Computed values

BiInF8 (space group C2); HSE06+D3; net moment 0.00 μB/atom
Tl2Cd5Te8 (space group I-4m2); DFT-HSE06; computed least direct gap 0.77 eV
gahnite (ZnAl$_{2}$O$_{4}$); an optimally tuned hybrid (PBE-based); tuned share of exact exchange at short range 33.9 %; spread of the Wannier function that it's tuned on 0.84 Å²
ScHfOs$_{2}$(210) surface (space group Fm$\bar{3}$m); DFT-PBEsol; surface energy 2.90 J/m2
NaTl$_{2}$CrF$_{6}$ (space group Fm$\bar{3}$m); r²SCAN+U; energy of formation -2.68 eV/atom
Mg$_{9}$Zn$_{2}$O$_{10}$(OH)F (space group R$\bar{3}$m); r²SCAN+rVV10, averaged at 300 K; mean hole mass 2.99 mₑ
Na$_{3}$Ti$_{3}$Mo$_{4}$Si$_{4}$N$_{16}$ (space group P3m1); DFT-r2SCAN; net moment 0.00 μB/atom
Li$_{7}$MgGa$_{3}$Al$_{4}$O$_{15}$ (space group C2/m); DFT-r2SCAN; volume 8.4 Å³/atom
Cd(OH)F (space group P$\bar{3}$m1); r²SCAN+rVV10; density 5.47 g/cm³; energy above competing phases 90 meV/atom; cohesive energy 3.48 eV/atom
CaLaAl$_{3}$O$_{7}$ (space group P2$_{1}$); PBEsol ΔSCF, scaled to measurement; estimated energy of Ce³⁺'s lowest 4f-5d absorption 3.31 eV
Bi2O3 (space group Pa-3); r²SCAN+rVV10; net moment 0.00 μB/atom
Ag4Cd2Al3 (space group R3m), (0001) surface; DFT-r2SCAN; surface energy 0.45 J/m2